First-principles data

SevenNet-l3i5+D3(BJ) (machine-learned potential) predicts that trigonal TlPbKBr6 (space group P312, #149) has a Hill-averaged shear modulus G_H of 4.56 GPa, an E_Hill of 12.55 GPa, a c11 of 26.87 GPa, a c12 of 17.28 GPa, a c13 of 12.01 GPa and a c33 of 18.99 GPa.

r2SCAN+D3(BJ) gives orthorhombic Sc4Se3SCl4 (space group Fmm2, #42) (remark: doubtful) a hole effective mass m_h* harmonically averaged over directions of 0.610 m₀.

MACE-MPA-0 (machine-learned potential) gives Zn5S2Te3 (space group I-4m2) a Hill-averaged shear modulus G_H of 21.35 GPa, an E_Hill of 56.01 GPa, a c11 of 83.09 GPa, a c12 of 23.78 GPa, a c13 of 41.54 GPa and a c33 of 66.62 GPa.

WC predicts that LaRhTe (space group F-43m) has a V/N of 24.8 Å³/atom.

GGA-PBEsol predicts that monoclinic ordered SiS0.5Se1.5 (space group C2, #5) (remark: without LO-TO splitting) has a highest optical phonon frequency at Γ of 498 cm^-1.

r2SCAN+rVV10 gives monoclinic SnGe3Se3Te (space group Pm, #6) a ΔH_f of -0.19 eV/atom.

PET-MAD-S 1.6 (machine-learned potential) predicts that tetragonal Rh2Ru (space group I4/mmm, #139) has a V/N of 13.6 Å³/atom.

GGA-PBEsol gives Sn2C3Si3 (space group Cmm2) a ΔH_f of 0.61 eV/atom.

DD-RSH-CAM predicts that orthorhombic Zn2CdMgS4 (space group Amm2, #38) has a computed band gap of 3.85 eV.

PET-MAD-S 1.6 (machine-learned potential) predicts that hexagonal MgBaOPo (space group P63mc, #186) (ε_biax = +1% in the (0001) plane) (remark: without LO-TO splitting) has a highest optical phonon frequency at Γ of 617 cm^-1.

r2SCAN+D3(BJ)-ATM predicts that monoclinic ordered Cu5Sn0.5Ge0.5 (space group C2/m, #12) (at a pressure of 6 GPa) has a computed band gap of 0.00 eV.

PET-MAD-S 1.6 (machine-learned potential) predicts that CsRbMg2P2 (space group P4mm) has a V/N of 28.0 Å³/atom.

r²SCAN predicts that trigonal ordered GeS1.25Te0.75 (space group P3m1, #156) has a DOS within ~0.4 eV of E_F of 0.371 states/eV per atom.

optB88-vdW gives hexagonal Cd5La (space group P6/mmm, #191) (remark: without LO-TO splitting) a highest optical phonon frequency at Γ of 192 cm^-1.

r²SCAN gives rhombohedral NiSrF6 (space group R-3m, #166) (under biaxial strain of -4.5% in the (11-20) plane, other dimensions fixed) an average nearest-neighbor distance of 1.849 angstrom, a min. Ni–1NN distance of 1.752 angstrom and a distance from nickel to the furthest atom in its first coordination sphere of 1.758 angstrom.

r²SCAN gives kesterite CZTSe a wavenumber of the lowest-lying optical phonon at the Brillouin zone centre (negative if imaginary) of 60.96 cm^-1, a lattice thermal conductivity (κ_xx + κ_yy + κ_zz)/3 at room temperature of 7.069 W/(m K), a phonon thermal conductivity κ_ph in the plane normal to c at room temperature of 6.926 W/(m K), a phonon thermal conductivity along the c-axis at room temperature of 7.356 W/(m K) and an average lattice thermal conductivity of the isotopically pure crystal at room temperature of 7.140 W/(m K). In the lab, Cu2ZnSnSe4 (I-4) shows a thermal conductivity of 3.3 W/(m K) (300 K).